Computed values

With DFT (PBE), we obtain for NiAs-type MoN in P63/mmc (-4.5% uniaxial strain along [0001]) a lattice constant a of 2.896 Å, a lattice constant c of 5.433 Å, a density of 9.253 g/cm³, a mean distance to the nearest neighbour of 2.154 Å, a shortest distance from N to its first shell of neighbours of 2.154 Å and a longest distance from N to its first shell of neighbours of 2.154 Å. Measurements on unstrained MoN (phase not stated) find a density of 9180 kg/m³. With DFT (PBEsol), we obtain for CIn2Te in R3m, #160 (+2% biaxial strain in the (0001) plane) a strain normal to the (0001) plane of -0.958 %. With optB86b-vdW, we obtain for Pt2Si2Th in P4/nmm, #129 (-3% biaxial strain in the (001) plane) a density of states within about 0.2 eV of the Fermi level of 0.380 states/eV per atom, an energy relative to the unstrained cell of 21.94 meV/atom and a mean in-plane stress, positive in tension of -5.653 GPa. Calculations on WMoS2Se2 in P-6m2 (+1% uniaxial strain along [1-100]) with GFN1-xTB (tight binding) (remark: doubtful: it relaxed to a cell whose proportions differ from the given one's by over 8%) yield an energy relative to the unstrained cell of 0.873 meV/atom and a uniaxial stress, positive in tension of 1.522 GPa. Calculations on hexagonal close-packed palladium (+2% biaxial strain in the (10-10) plane, other dimensions held) with DFT (r2SCAN) (remark: without LO-TO splitting) yield a highest zone-center phonon of 187 cm-1. Calculations on IrPt7Si8 in Pm (-1.5% biaxial strain in the (100) plane) with DFT (PBE) yield a calculated band gap of 0.0 eV. With HSE06@PBE, we obtain for a nanosheet of SeTeW (+1.2% biaxial strain in its plane) (remark: doubtful) an ionization potential of 5.4 eV. With r2SCAN+D3(BJ), we obtain for SSeTi in P-3m1, #164 a calculated band gap of 0.0 eV. Calculations on Al4SbP3 in P-43m with DFT (PBEsol) yield a lattice constant a of 5.643 Å, a density of 2.980 g/cm³, a mean distance to the nearest neighbour of 2.425 Å, a shortest distance from Sb to its first shell of neighbours of 2.573 Å and a longest distance from Sb to its first shell of neighbours of 2.573 Å. Calculations on B2NP in P3m1, #156 (+1% uniaxial strain along [1-100]) with MACE-MPA-0 (machine-learned potential) yield a lowest optical phonon at the zone centre (negative if imaginary) of 268.9 cm⁻¹. With DFT (PBE), we obtain for marcasite-type OsP2 in Pnnm (-0.8% uniaxial strain along [010]) (remark: without LO-TO splitting) a highest zone-center phonon of 530 cm-1. With DFT (PBE), we obtain for Al2LaO6Ti in I-42m, #121 (at 1.5 GPa) a largest spin moment on one atom of 0.852 μB. With DFT (LDA), we obtain for Ba3O9Ti2Zr in Amm2, #38 (-1% biaxial strain in the (001) plane) an electron effective mass of 0.59 m_e. Calculations on ZrTi3Co4 in P4/mmm with DFT (PBE) yield a volume of 14 Å³/atom. With DFT (r2SCAN), we obtain for germanium a Poisson's ratio (Hill average) of 0.198, a Vickers hardness (empirical estimate) of 8.275 GPa, a longitudinal speed of sound in a polycrystal of 5.253 km/s, a transverse speed of sound in a polycrystal of 3.224 km/s and an elastic Debye temperature of 373.2 K. When it is measured, the Poisson's ratio is 0.28, the microindentation hardness is 7.644 GPa, the longitudinal speed of sound is 5400 m/s (low frequency), the transverse speed of sound is 3.18 km/s (298 K, quasi-isotropic) and the Debye temperature is 374 K (pure). Calculations on Al2O6PbSr in I-42m, #121 with hybrid DFT (HSE06) yield a calculated band gap of 1.1 eV. Calculations on BFeNi in Amm2, #38 with MACE-MPA-0 (machine-learned potential) yield a volume of 9 Å³/atom. With HSE06@PBE, we obtain for SSeSn in P-3m1, #164 (+0.5% biaxial strain in the (0001) plane) a calculated band gap of 1.4 eV. Experiment gives SSeSn (alloy, P-3m1) a band gap of 1.59 eV (nanostructure, diffuse reflectance). With MACE-MPA-0 (machine-learned potential), we obtain for Cd2ZnS3 in I-4m2 (+2% uniaxial strain along [100]) an energy relative to the unstrained cell of 1.651 meV/atom and a uniaxial stress, positive in tension of 1.083 GPa. Calculations on lanthanum silver oxysulfide in P3m1, #156 (at 1.5 GPa) with DFT (PBEsol) yield a lattice constant a of 4.114 Å, a lattice constant c of 5.742 Å, a density of 5.817 g/cm³, a mean distance to the nearest neighbour of 2.382 Å, a shortest distance from Ag to its first shell of neighbours of 2.389 Å and a longest distance from Ag to its first shell of neighbours of 2.636 Å. Experiment gives LaAgOS (P4/nmm) at ambient pressure a density of 6.3 g/cm³ (directly measured, not from X-ray cell, measured density). Calculations on Nb4C3Si in P63/mmc (+2.4% shear strain between [0001] and [1-100]) with DFT (PBEsol) yield a density of states within about 0.4 eV of the Fermi level of 0.436 states/eV per atom, an energy relative to the unstrained cell of 4.592 meV/atom and a shear stress of 4.950 GPa. Calculations on ordered PbHf0.5Ti0.5O3 in P4/mmm, #123 with DFT (r2SCAN) yield a calculated band gap of 2.0 eV. Calculations on BaSrZr2O6 in P4/mmm (+2.4% biaxial strain in the (001) plane) with DFT (PBEsol) yield a strain normal to the (001) plane of -1.056 %. Calculations on Ge2NbNiSi2 in C2, #5 (at 20 GPa) with DFT (r2SCAN) yield a volume of 13 Å³/atom. With DFT (PBEsol), we obtain for GeGa2Te4 in I-4m2 a formation energy of -0.1 eV/atom. With DFT (PBEsol), we obtain for ordered CdS0.5Te0.5 in P3m1, #156 (+0.5% uniaxial strain along [11-20]) a mean transverse strain of -0.199 %. With DFT (LDA), we obtain for ordered Mg0.25Zn0.75O in P3m1, #156 (-1.6% uniaxial strain along [1-100]) a mean transverse strain of 0.592 %. Calculations on Co4Fe5Pd in P4/mmm, #123 with DFT (r2SCAN) yield a density of states within about 0.2 eV of the Fermi level of 0.391 states/eV per atom, a spin polarisation near the Fermi level of -36.10 % and a largest spin moment on one atom of 3.189 μB. With r2SCANh, we obtain for ordered Hf0.5Zr0.5SSe in P3m1, #156 (-1.2% biaxial strain in the (0001) plane) a calculated smallest direct gap of 1.954 eV. With DFT (PBE), we obtain for Al4GaN6Y in Cm, #8 (-0.5% biaxial strain in the (001) plane) a longest distance from Y to its first shell of neighbours of 2.303 Å and a strain normal to the (001) plane of 0.356 %. With DFT (PBE), we obtain for In2Ga3AlN6 in Cm (+2.4% biaxial strain in the (100) plane) a volume of 13 Å³/atom. Calculations on NbSe5Ta in Cm, #8 with MACE-MPA-0 (machine-learned potential) (remark: doubtful: it relaxed to a cell whose proportions differ from the given one's by over 8%) yield a bulk modulus of 23 GPa.